DFT results

At the GFN1-xTB (tight binding) level, a two-dimensional crystal of TiPt2S2Se4 shows a harmonic average of the effective mass of holes over crystal directions of 0.787 mₑ.
At the GFN1-xTB (tight binding) level, SiSn (space group P-6m2) shows an atomic volume of 27 Å^3/atom.
At the GFN1-xTB (tight binding) level, wurtzite indium phosphide shows an atomic volume of 27 Å^3/atom. When InP (F-43m) is measured, the volume is 25.03 Å³/atom (diffraction).
At the DFT (PBE) level, HfNbC2 (space group P4/mmm) ((100)-plane biaxial strain: +1.6%) (remark: without LO-TO splitting) shows a highest phonon wavenumber at q = 0 (without LO–TO splitting) of 575 1/cm.
At the DFT (PBEsol) level, InGaAs2 (space group P3m1) (+0.8% biaxial strain in the (0001) plane) (remark: without LO-TO splitting) shows a highest phonon wavenumber at q = 0 (without LO–TO splitting) of 246 1/cm.
According to DFT (PBEsol), CoCu3 (space group Cmmm) ((001)-plane biaxial strain: -1.5%) has a unit-cell parameter a of 4.966 angstrom, a unit cell dimension b of 7.076 angstrom, a c of 2.473 angstrom, a mass per unit volume of 9.536 g/cm³, a mean nearest-neighbor separation of 2.473 angstrom and a d_min(Cu–first shell) of 2.473 angstrom.
At the DFT (PBEsol) level, ReMoO6 (space group P6/mmm) ((10-10)-plane biaxial strain: +1%) shows an atomic volume of 15 Å^3/atom.
At the MACE-MPA-0 (machine-learned potential) level, BaPbTiO4 (space group I4mm) shows an E_f of -2.6 eV/atom.
At the SevenNet-0 (machine-learned potential) level, cobalt (Co) (space group Fm-3m) shows a bulk modulus K of 122 GPa. In experiments on it, the bulk modulus is 182 GPa (300 K).
According to DFT (PBEsol), Al8P3As5 (space group R3m) (+1% biaxial strain in the (0001) plane) has a harmonic average of the effective mass of holes over crystal directions of 0.314 mₑ, a strain energy of 2.211 meV/atom and a mean in-plane stress (negative in compression) of 1.637 GPa.
At the MACE-MPA-0 (machine-learned potential) level, Pb2ZrSnO6 (space group Pmm2) shows an atomic volume of 15 Å^3/atom.
According to rigid-ion Morse (force field), MgZn3O4 (space group Cm) (uniaxial ε_[001] = +1%, ε⊥ = 0) has a strain energy of 0.732 meV/atom and a tension-positive uniaxial stress of 1.991 GPa.
According to MACE-MPA-0 (machine-learned potential), Co5Cu (space group P-3m1) ((0001)-plane biaxial strain: +0.8%) has an atomic volume of 11 Å^3/atom.
According to MACE-MPA-0 (machine-learned potential), PtNi3Ge4 (space group Pm) ((100)-plane biaxial strain: +2.25%) has a strain energy of 4.351 meV/atom and a mean in-plane stress (negative in compression) of 2.067 GPa.
At the DFT-LDA level, PbCaZrTiO6 (space group F-43m) shows a calculated minimum direct band gap of 2.424 eV.
According to DFT (PBE), Ge2SiC (space group R3m) (under 4 GPa pressure) (remark: doubtful) has a c of 18.55 angstrom.
At the DFT-LDA level, BiInGa2O6 (space group P-3m1) shows an elastic stiffness constant C13 of 149.4 GPa, an elastic stiffness constant C33 of 269.2 GPa, an elastic stiffness constant C44 of 92.53 GPa, a Poisson's ratio (Hill) of 0.341, a longitudinal sound velocity vl (polycrystalline) of 5.940 km s⁻¹ and a polycrystalline shear wave velocity of 2.920 km s⁻¹.
According to DFT (PBEsol), YLuO3 (space group P3m1) has a static dielectric constant κ of 19.
At the rSCAN level, B2 cobalt aluminide (remark: without LO-TO splitting) shows a highest phonon wavenumber at q = 0 (without LO–TO splitting) of 346 1/cm.
According to DFT (PBEsol), GaAl3O6 (space group R-3) ([0001] axis strained uniaxially by +1.5%) has a strain energy of 1.795 meV/atom and a tension-positive uniaxial stress of 4.296 GPa.
At the Stillinger-Weber (force field) level, HgZn3Se2Te2 (space group Pmm2) ([100] axis strained uniaxially by +1%) (remark: without LO-TO splitting) shows a highest phonon wavenumber at q = 0 (without LO–TO splitting) of 306 1/cm.
At the rVV10 level, Hf2ZrSe4Te2 (space group C2/m) (+4.5% biaxial strain in the (100) plane) shows a strain energy of 21.45 meV/atom and a mean in-plane stress (negative in compression) of 2.537 GPa.
According to DFT-LDA, PZT 50/50 (Pb2ZrTiO6) (space group P4mm) has a calculated band gap Eg of 2.3 eV.
According to WC, palladium silicide (Pd2Si) (space group P63/mmc) (under 20 GPa pressure) has a D(E) averaged from about 0.2 eV below to about 0.2 eV above EF of 0.401 states/eV per atom.
At the DFT (PBEsol) level, Ni2O2Se (space group I41md) (under 4.5 GPa pressure) shows a D(E) averaged from about 0.2 eV below to about 0.2 eV above EF of 0.853 states/eV per atom, a degree of spin polarisation around EF of 11.90 % and a maximum site-projected spin moment of 0.607 μB.
According to DFT (PBEsol), magnesium germanium nitride (MgGeN2) (space group R-3m) has an atomic volume of 9 Å^3/atom.
At the DFT (PBE) level, PtNiCu2 (space group C2/m) shows an electronic DOS g(EF) of 0.590 states/eV per atom and an average Fermi velocity of 4.593 10⁵ m/s.
According to EAM (force field), NiPt3Pd2Au2 (space group Fmm2) ((010)-plane biaxial strain: +2.25%) has a strain energy of 14.18 meV/atom and a mean in-plane stress (negative in compression) of 6.325 GPa.
At the DFT (PBEsol) level, RuCoAl2 (space group P4/mmm) (uniaxial ε_[110] = +2%, ε⊥ = 0) shows a mean nearest-neighbor separation of 2.542 angstrom, a d_min(Al–first shell) of 2.542 angstrom and a longest Al bond length in the first coordination shell of 2.542 angstrom.
According to DFT (PBEsol), Mg5ZnO6 (space group C2/m) ([100] axis strained uniaxially by -3.6%) has a longest Zn bond length in the first coordination shell of 2.162 angstrom and an average Poisson strain of 1.011 %.
According to PW91, CsRb (space group P4/mmm) (+3% biaxial strain in the (100) plane) has an atomic volume of 107 Å^3/atom.
At the LAK level, Ta3NbC4 (space group Cmmm) ([001] axis strained uniaxially by +3%) shows a D(E) averaged from about 0.2 eV below to about 0.2 eV above EF of 0.308 states/eV per atom.